rhombohedral magnesium orthotellurate (R-3, #148), Te_i / r2SCAN with HSE06 band edges (remark: further charges may be stable) / transition level above valence band (+4/+3): 2.86 eV / transition level below conduction band (+4/+3): 2.24 eV / transition level above valence band (+3/+2): 3.04 eV / transition level below conduction band (+3/+2): 2.06 eV
orthorhombic BaVOF4 (Fdd2, #43) / r2SCAN+U / energy above hull: 15 meV/atom / density: 4.65 g/cm³
monoclinic Bi2CuSbO6 (P21/c, #14), Sb_Bi / hybrid DFT (HSE06) / transition level above valence band (+1/0): 0.69 eV / transition level below conduction band (+1/0): 2.18 eV / transition level above valence band (0/-2): 2.06 eV / transition level below conduction band (0/-2): 0.81 eV
SrCaTeSe (R3m), Dy on Ca's site, in the growth that favours it most / r2SCAN+rVV10 with HSE06 band edges / formation energy with Fermi level at valence band top (charge +1): -1.85 eV / formation energy with Fermi level at valence band top (charge 0): 0.52 eV
Bi12GeO20 (I23), interstitial H / DD-RSH-CAM / transition level above valence band (+1/-1): 3.58 eV / transition level below conduction band (+1/-1): 0.69 eV
monoclinic AgAuO2 (P21/c, #14), C_O / r2SCAN with HSE06 band edges (remark: further charges may be stable) / unpaired electrons (charge 0): 0.00 / unpaired electrons (charge -1): 1
SrMgSbF (P4/nmm), Mg vacancy / r2SCAN with HSE06 band edges (remark: further charges may be stable) / transition level above valence band (+2/0): 0.16 eV / transition level below conduction band (+2/0): 1.53 eV / transition level above valence band (0/-2): 0.33 eV / transition level below conduction band (0/-2): 1.35 eV
cubic calcium difluoride (Fm-3m, #225), (Va_Ca + O_F) complex / hybrid DFT (HSE06) (remark: O_F–v_Ca(+1) can rearrange into a lower defect; the host may rearrange around O_F–v_Ca(+1); O_F–v_Ca can rearrange into a lower defect) / transition level above valence band (+2/+1): 0.69 eV / transition level below conduction band (+2/+1): 8.76 eV
orthorhombic diantimony triselenide, B_Sb, 4c position, (x, y, z) = (0.03, 0.25, 0.17) / hybrid DFT (HSE06) (remark: further charges may be stable) / transition level above valence band (0/-2): 1.21 eV / transition level below conduction band (0/-2): 0.23 eV
monoclinic Y3BiO3 (C2/m, #12), F_O, 4i site at (0.31, 0, 0.59), under the growth conditions most favorable for the defect / r2SCAN with HSE06 band edges (remark: further charges may be stable) / formation energy with Fermi level at valence band top (charge +1): 0.38 eV / formation energy with Fermi level at valence band top (charge -1): 0.81 eV
monoclinic Ba3SiF (C2/m, #12) / r2SCAN+rVV10 / formation energy: -1.45 eV/atom
rock-salt PbTe (Fm-3m) / r2SCAN+rVV10 / volume: 34.2 Å³/atom [experiment: volume = 29.18 Å³/atom (diffraction)]
orthorhombic NaRhZrO4 (Imma, #74), Er_Na / r2SCAN with HSE06 band edges (remark: further charges may be stable; 4f levels left out) / transition level above valence band (+2/0): 1.48 eV / transition level below conduction band (+2/0): 1.60 eV
sellaite (magnesium difluoride), Cu_i, at the chemical potential limit most favorable to the defect / r2SCAN with HSE06 band edges / formation energy with Fermi level in mid gap: 3.32 eV
tetragonal Ca5Bi3F (I4/mcm, #140), F_i / hybrid DFT (HSE06) / transition level above valence band (0/-1): 0.00 eV / transition level below conduction band (0/-1): 0.42 eV
orthorhombic Co2AlB2 (110) (Cmmm, #65), terminated by Co over B / DFT (r2SCAN) / work function: 5.07 eV
tetragonal CsRb2CdH5 (I4/mcm, #140), Va_Cd / hybrid DFT (HSE06) / transition level above valence band (+2/0): 1.70 eV / transition level below conduction band (+2/0): 2.09 eV / transition level above valence band (0/-2): 3.05 eV / transition level below conduction band (0/-2): 0.74 eV
orthorhombic calcium ethanedioate (Pmna, #53) / DFT (r2SCAN) / energy above hull: 70 meV/atom / cohesive energy: 6.06 eV/atom / density: 1.95 g/cm³
NbMn2 (P63/mmc), dilute La solute / DFT (r2SCAN) (remark: it replaces Nb; with a chemical potential of -0.17 eV for the replaced atom) / heat of solution from its element: 1.81 eV
GdH3 (P-3c1), (10-10) surface, ending in GdH3 over H, from the bulk band edges / hybrid DFT (HSE06) / electron affinity: 2.32 eV
orthorhombic HgCd3Se4 (Pmn21, #31), Se_Hg / r2SCAN+rVV10 with HSE06 band edges / unpaired electrons (charge +2): 0.00 / unpaired electrons (charge +1): 1 / unpaired electrons (charge 0): 0.00
Ba12V4O19 (C2/m), (001) surface, ending in Ba over Ba2O / DFT (r2SCAN) / work function: 2.55 eV
tetragonal Hf2Pd2InSb (001) (I-42d, #122), terminated by Hf2InSb over 2 Pd, from the bulk band edges / hybrid DFT (HSE06) / ionization potential: 4.38 eV
tetragonal CuMg2GaS4 (I-42m, #121), Va_Mg / r2SCAN with HSE06 band edges (remark: further charges may be stable) / unpaired electrons (charge -1): 1 / unpaired electrons (charge -2): 0.00